Crystal & Space group & System & Method & Remark & Result & lab value \\
\hline
trigonal TaMoSe$_{2}$Te$_{2}$ & P3m1, trigonal & biaxial ε$_{∥}$ = -1.2%, (0001) plane & rev-vdW-DF2 & - & out-of-plane strain ε$_{⊥}$ for the (0001) orientation 0.448 % & - \\
monoclinic Hf$_{2}$ZrSe$_{3}$Te$_{3}$ & Cm, monoclinic & - & PBE+D3(BJ) & - & DOS within ~0.2 eV of E$_{F}$ 0.215 states/eV per atom & - \\
hexagonal CoZnO$_{2}$ & P$\bar{6}$m2, hexagonal & - & rigid-ion Morse (force field) & doubtful: it relaxed to a cell whose proportions differ from the given one's by over 8% & polycrystalline shear modulus in the Voigt-Reuss-Hill approximation 45.85 GPa; Hill-averaged Young's modulus 124.4 GPa; single-crystal elastic constant C11 188.3 GPa; single-crystal elastic constant C12 154.7 GPa; single-crystal elastic constant C13 92.01 GPa; single-crystal elastic constant C33 247.5 GPa & - \\
monoclinic Y$_{2}$Bi$_{2}$Se$_{3}$Te$_{3}$ & Cm, monoclinic & -4.5% (100) biaxial strain, out-of-plane dimension fixed & vdW-DF-C09 & - & calculated band gap 0.86 eV & - \\
cubic BaTiO3 & Pm-3m & -1.2% biaxial strain in the (001) plane & DFT (PBE) & doubtful & hole effective mass (harmonic mean over directions) 1.138 mₑ & - \\
monoclinic Sc$_{2}$TaNbO$_{8}$ & P2, monoclinic & - & TPSS & - & calculated minimum vertical band gap 3.802 eV & - \\
monoclinic CsH$_{2}$SbO$_{4}$ & P2$_{1}$, monoclinic & - & PBE+D3(BJ) & - & formation energy from the elements -1.18 eV atom⁻¹ & - \\
Ge2Bi2Te5 & Cm & +2.25% uniaxial strain along [100] & HSE06@PBE & - & calculated band gap 0.47 eV & - \\
Na2SnCAsO7 & P21/m & - & DFT (PBEsol) & - & DOS within ~0.4 eV of E$_{F}$ 0.151 states/eV per atom & - \\
hexagonal gallium telluride & - & - & DFT-LDA & without LO-TO splitting & highest optical phonon frequency at Γ 291 1/cm & GaTe (P63/mmc): highest zone-centre phonon = 287.3 cm⁻¹ (film, 9 nm, Raman) \\
orthorhombic Na$_{2}$SiO$_{3}$ (sodium metasilicate) & Cmc2$_{1}$, orthorhombic & - & r2SCAN meta-GGA & - & calculated minimum vertical band gap 4.960 eV & - \\
monoclinic TiSiO$_{4}$ (titanium orthosilicate) & P2, monoclinic & +3.6% (001) biaxial strain, out-of-plane dimension fixed & rigid-ion Morse (force field) & - & strain energy E$_{s}$ 6.082 meV/atom; avg. in-plane stress (+ = tension) 2.542 GPa & - \\
cubic TiCo$_{2}$Bi & Fm$\bar{3}$m, cubic & - & DFT (PBE) & - & DOS within ~0.2 eV of E$_{F}$ 1.318 states/eV per atom; average band velocity magnitude at E$_{F}$ 1.404 10⁵ m/s; spin polarization ratio near the Fermi energy -63.81 %; maximum site-projected spin moment 0.934 μ_B & - \\
rhombohedral antimony selenide & - & - & PBE+D3(BJ) & - & ρ 6.090 g/cc; mean distance to the closest neighbouring atom 2.835 Å; lattice parameter a 4.022 Å; lattice constant c 28.05 Å; mean first-shell distance ⟨R⟩ for the Se site 2.887 Å & Sb2Se3 (R-3m): a = 4.02 Å (film, 15 nm, RHEED); Sb2Se3 (orthorhombic, Pnma): density = 5.81 g/cm³ (298 K) \\
rhombohedral Zn$_{2}$SnGeO$_{6}$ & R3, rhombohedral & +2.4% (0001) biaxial strain, out-of-plane dimension fixed & rigid-ion Morse (force field) & - & strain energy E$_{s}$ 16.28 meV/atom; avg. in-plane stress (+ = tension) 9.814 GPa & - \\
W2V2S5Te3 & Cm & +2.4% biaxial strain in the (100) plane & r2SCAN+D3(BJ) & - & volume 20.9 Å³ per atom & - \\